DFT results

[GGA-PBE] TiWO5 (space group Pmc21): mean atomic volume = 16.6 Å³/atom
[GGA-PBEsol] tetragonal perovskite PbVO3, +1.5% biaxial strain in the (001) plane (remark: doubtful: the gap is so narrow that the bands may be inverted): hole eff. mass (directional harmonic avg.) = 4.157 m_0
[PET-OMat-S (machine-learned potential)] wurtzite AlN (space group P63mc, No. 186): lowest ω_opt(Γ) (< 0 if imaginary) = 232.7 cm⁻¹
[MACE-MPA-0 (machine-learned potential)] rhombohedral In5AlN6 (indium aluminum nitride) (space group R3, No. 146): mean atomic volume = 15.1 Å³/atom
[SevenNet-0 (machine-learned potential)] CoNiGeSi (space group Pmn21), +1.2% uniaxial strain along [010]: mean atomic volume = 12.6 Å³/atom
[GGA-PBEsol] monoclinic Cu2TlSe2O10 (space group C2/m, No. 12), +3% biaxial strain in the (001) plane (remark: doubtful): strain-induced change in total energy = 2.346 meV per atom, average in-plane stress (tensile positive) = 1.148 GPa
[LDA] SnSe (tin selenide), freestanding sheet: theoretical bandgap = 2.26 eV
[GGA-PBEsol] tetragonal Tl-Ga-Bi compound TlGaBi2 (space group P4/mmm, No. 123): density of states within about 0.2 eV of the Fermi energy = 0.433 states/eV per atom, mean Fermi speed = 7.225 10⁵ m/s
[Tersoff (force field)] cubic ZnO (zinc oxide) (space group F-43m, No. 216), -3% biaxial strain in the (110) plane (remark: without LO-TO splitting): ω_max(Γ) = 737 cm⁻¹; vs measured: ZnO (P63mc): highest zone-centre phonon = 552 cm⁻¹ (the silent B1 mode, at 10 K, by inelastic neutron scattering, on a single crystal)
[r²SCAN] Li3PS2Se2 (space group Fmm2) (remark: without LO-TO splitting): ω_max(Γ) = 544 cm⁻¹
[PBE+D3(BJ)] monoclinic RbK5Br6 (rubidium potassium bromide) (space group C2/m, No. 12): E_form = -2.13 eV atom⁻¹
[PET-MAD-S 1.6 (machine-learned potential)] Lu2ScGa9 (space group P-3m1): VRH shear modulus G = 52.99 GPa, E_VRH = 128.0 GPa, C11 = 143.9 GPa, C12 = 37.37 GPa, C13 = 38.15 GPa, C33 = 142.6 GPa
[GFN1-xTB (tight binding)] alpha-Si3N4, +1.8% shear strain between [0001] and [1-100]: average electron effective mass = 0.89 m_0; vs measured: Si3N4 (amorphous): electron mass = 0.5 m_e (film, approximate value)
[HSE06@PBE] hexagonal CdZn2O3 (cadmium zinc oxide) (space group P63mc, No. 186), +1.6% uniaxial strain along [0001]: theoretical bandgap = 1.60 eV
[r2SCAN+rVV10] cubic Mn-Co-Sn compound Mn2CoSn (space group F-43m, No. 216): net magnetic moment μ = 2.24 μB per atom; vs measured: saturation moment per atom = 0.745 μB (polycrystal, 5 K, SQUID)
[PET-MAD-S 1.6 (machine-learned potential)] monoclinic GaAl6PAs6 (space group Cm, No. 8): lowest ω_opt(Γ) (< 0 if imaginary) = 71.71 cm⁻¹
[GGA-PBEsol] tetragonal K2PdCl4 (potassium palladium chloride) (space group P4/mmm, No. 123): average electron effective mass = 0.99 m_0
[GGA-PBE] orthorhombic FeIrP (iron iridium phosphide) (space group Amm2, No. 38), -2% biaxial strain in the (001) plane: mean atomic volume = 12.6 Å³/atom
[EAM (force field)] orthorhombic Co-Cu compound Co3Cu (space group Cmmm, No. 65): lowest ω_opt(Γ) (< 0 if imaginary) = 124.1 cm⁻¹
[r²SCAN] orthorhombic SrCr3O7 (strontium chromium oxide) (space group Pmmn, No. 59): largest single-site spin moment (m_max) = 2.300 Bohr magnetons
[PET-OMAD-S+D3(BJ) (machine-learned potential)] Al4TeSeS2 (space group P3m1), P3m1 order with 12% unlike pairs: E_form = -0.60 eV atom⁻¹
[r²SCAN] tetragonal TaVSe5 (tantalum vanadium selenide) (space group I4mm, No. 107), at 4 GPa: mean atomic volume = 33.6 Å³/atom
[SevenNet-l3i5 (machine-learned potential)] trigonal Pd-Ni-Ag-Sn compound PdNiAg2Sn4 (space group P-3m1, No. 164): C44 = 25.45 GPa, Hill-averaged Poisson ratio = 0.393, longitudinal sound velocity vl (polycrystalline) = 3.347 km/s, transverse acoustic velocity vT in polycrystalline form = 1.405 km/s, Debye characteristic temperature from elastic data = 170.1 K
[LDA (VWN)] orthorhombic HfNb3Si4 (hafnium niobium silicide) (space group Pmmm, No. 47), at 8 GPa: theoretical bandgap = 0.00 eV